1. Mg2Zn6S5Se3 in P3m1, Li substituting for Zn (site 3 of 6), 1 in 18: DFT-PBEsol calculated maximum gap around the Fermi energy 1.448 eV, calculated E_LUMO − E_HOMO 0.000 eV
2. monoclinic K₂ScBiTe₄ in P2/m, monoclinic: DSH calculated maximum gap around the Fermi energy 2.308 eV, calculated E_LUMO − E_HOMO 2.308 eV
3. hexagonal ordered Ge₀.₇₅Si₀.₂₅C in P6̄m2, hexagonal, neutral Si-on-Ge antisite (site 2 of 2), cell size N_atoms = 32: GFN1-xTB (tight binding) (remark: doubtful: it relaxed to a cell whose proportions differ from the given one's by over 8%) calculated maximum gap around the Fermi energy 1.902 eV, calculated E_LUMO − E_HOMO 1.902 eV
4. monoclinic TiGaF₅ in C2/c, monoclinic, neutral Ga vacancy defect, cell size N_atoms = 28: DFT-PBEsol calculated maximum gap around the Fermi energy 1.874 eV, calculated E_LUMO − E_HOMO 0.815 eV
5. trigonal Mg₃Zn₃S₄Se₂ in P3m1, trigonal, substitutional P on the S site (site 3 of 4), 6.25% P doping: HSE12 (remark: doubtful: the run may have ended in a false, metastable or unconverged electronic or spin state) calculated maximum gap around the Fermi energy 3.227 eV, net spin magnetic moment per cell 0.000 μ_B, largest atomic spin magnetic moment 0.000 μ_B
6. rhombohedral YSc₄CuS₈ in R3m, rhombohedral, neutral S vacancy defect (next to 4 Sc), cell size N_atoms = 28: HSE12 calculated maximum gap around the Fermi energy 1.358 eV, calculated E_LUMO − E_HOMO 1.011 eV
7. Ba2ZnO3 in C2/c, Rb substituting for Ba (site 1 of 2), 1 in 8: DFT-HSE06 (remark: doubtful: the k-mesh, or the interpolation on it, may be too coarse) calculated maximum gap around the Fermi energy 4.282 eV
8. rhombohedral MgCd₆Se₆Te in R3m, rhombohedral: DFT (LDA) calculated maximum gap around the Fermi energy 0.293 eV, calculated E_LUMO − E_HOMO 0.293 eV
9. tetragonal zircon BiVO₄ in I4₁/amd, tetragonal, substitutional Ni on the Bi site, 1/8 substitution: DFT-HSE06 (remark: doubtful) calculated maximum gap around the Fermi energy 1.508 eV
10. ferroelectric LiNbO₃, substitutional Ga on the Nb site, 1/8 substitution: LDA+U+SOC calculated maximum gap around the Fermi energy 2.864 eV, calculated E_LUMO − E_HOMO 0.158 eV; vs experimental value: undoped LiNbO3 (R3c): band gap 4.0 eV (approximate value)
11. tetragonal ZnCN₂ in I4̄2d, tetragonal: DFT-PBEsol calculated maximum gap around the Fermi energy 3.475 eV, calculated E_LUMO − E_HOMO 3.475 eV; vs experimental value: band gap 4.32 eV (indirect gap)
12. monoclinic Ba₂VO₄ in P2₁/c, monoclinic, substitutional Br on the O site (site 4 of 4), 1/16 substitution: CAM-B3LYP calculated maximum gap around the Fermi energy 5.872 eV, calculated E_LUMO − E_HOMO 5.872 eV, net spin magnetic moment per cell 5 μ_B, largest atomic spin magnetic moment 1.329 μ_B
13. trigonal In₂Ga₂Se₃Te in P3m1, trigonal, neutral Te vacancy defect (site 1 of 2), cell size N_atoms = 48: EV93 calculated maximum gap around the Fermi energy 0.372 eV, calculated E_LUMO − E_HOMO 0.372 eV
14. monoclinic RaCuB₂O₅ in C2, monoclinic: PBEsol+U (remark: doubtful) calculated maximum gap around the Fermi energy 2.350 eV
15. CdSnGe2O7 in Imma: HISS calculated maximum gap around the Fermi energy 3.802 eV, calculated E_LUMO − E_HOMO 3.802 eV
16. trigonal RbInW₂O₈ in P3̄m1, trigonal: BEEF-vdW calculated maximum gap around the Fermi energy 4.768 eV, calculated E_LUMO − E_HOMO 4.768 eV
17. orthorhombic K₂HgTe₂ in Ibam, orthorhombic, substitutional Sb on the Te site, 1/12 substitution: optPBE-vdW (remark: doubtful) calculated maximum gap around the Fermi energy 0.780 eV
18. orthorhombic ZnSiN2 in Pna21, Fe substituting for Si, 1 in 8: r2SCAN+rVV10 calculated maximum gap around the Fermi energy 1.076 eV, calculated E_LUMO − E_HOMO 0.156 eV
19. trigonal Sc₃InAl₂N₆ in P3̄m1, trigonal: DFT-PBEsol calculated maximum gap around the Fermi energy 1.057 eV, calculated E_LUMO − E_HOMO 1.057 eV
20. orthorhombic ZnSiO₃ in Ibam, orthorhombic, substitutional Te on the Zn site, 1/8 substitution: DFT-HSE06 calculated maximum gap around the Fermi energy 2.940 eV, calculated E_LUMO − E_HOMO 2.940 eV
21. ScSb5Se6Te3, P substituting for Te (site 3 of 3) in a sheet, 1 in 9: DFT-HSE06 calculated maximum gap around the Fermi energy 1.256 eV, calculated E_LUMO − E_HOMO 0.000 eV
22. trigonal K₂PdF₆ in P3̄m1, trigonal: GW (G₀W₀@r2SCAN) calculated maximum gap around the Fermi energy 6.109 eV, calculated E_LUMO − E_HOMO 6.109 eV
23. monoclinic Al₈PAs₅Sb₂ in Pm, monoclinic: DFT-HSE06 calculated maximum gap around the Fermi energy 1.499 eV, calculated E_LUMO − E_HOMO 1.499 eV
24. monoclinic BaHf₂O₅ in C2/m, monoclinic: HISS calculated maximum gap around the Fermi energy 5.976 eV, calculated E_LUMO − E_HOMO 5.976 eV
25. Al6BP7 in R3m, neutral Al vacancy (site 6 of 6), 56-atom cell: r2SCAN+rVV10 (remark: doubtful: the moment doesn't fit the electron count, so bands are partly filled on this k-mesh) calculated maximum gap around the Fermi energy 0.261 eV, calculated E_LUMO − E_HOMO 0.000 eV
26. monoclinic Hf₃Se₄Te₂ in C2/m, monoclinic, neutral Hf vacancy defect (next to 6 Se), cell size N_atoms = 27: HSE06+D3(BJ) calculated maximum gap around the Fermi energy 0.591 eV, calculated E_LUMO − E_HOMO 0.000 eV
27. monoclinic Ca₃V₂O₈ in C2/m, monoclinic, substitutional Mg on the vanadium site, 1/8 substitution: DFT-r2SCAN (remark: doubtful) calculated maximum gap around the Fermi energy 1.988 eV; vs experimental value: undoped Ca3V2O8 (R3c): band gap 3.55 eV (powder, UV-vis diffuse reflectance)
28. rhombohedral RbMg₄Sb₃ in R3̄m, rhombohedral, neutral Mg vacancy defect (4-fold site), cell size N_atoms = 32: DFT (LDA) calculated maximum gap around the Fermi energy 0.666 eV, calculated E_LUMO − E_HOMO 0.000 eV
29. Cd6ZnS7 in I-4m2, neutral S vacancy (site 3 of 4), 28-atom cell: DFT-HSE06 calculated maximum gap around the Fermi energy 1.673 eV, calculated E_LUMO − E_HOMO 1.673 eV
30. monoclinic CuP₂O₄H₄ in P2₁/c, monoclinic: HISS (remark: doubtful) calculated maximum gap around the Fermi energy 5.309 eV
31. orthorhombic B₅P₂As₂Sb in Imm2, orthorhombic, substitutional Ga on the B site (next to 2 As and 2 Sb), 1/25 substitution: r2SCAN+D3(BJ) calculated maximum gap around the Fermi energy 0.314 eV, calculated E_LUMO − E_HOMO 0.314 eV
32. tetragonal Sr₂SnO₄ in P4₂/ncm, tetragonal, substitutional Br on the O site (site 3 of 3), 1/16 substitution: TASK calculated maximum gap around the Fermi energy 3.076 eV, calculated E_LUMO − E_HOMO 0.000 eV; vs experimental value: undoped Sr2SnO4 (Cmce): optical gap 4.6 eV (roughly, at an unstated temperature, by optical absorption)